- tetragonal SrMg<sub>6</sub>Ga<sub>2</sub> [P4/mmm, no. 123], neutral Mg vacancy (site 3 of 3), 36-atom supercell, referenced to the pure elements: DFT-LDA (remark: doubtful: it includes the strain energy of another functional's geometry) defect formation enthalpy ΔH<sub>f</sub> 1.34 eV
- trigonal CsK<sub>2</sub>YbP<sub>2</sub>O<sub>8</sub> [P-3m1, no. 164]: r2SCAN meta-GGA lattice constant a 5.605 angstrom, cell parameter along the c axis 7.921 angstrom; vs experiment: a = 5.62, c = 7.998 Å (293 K, diffraction)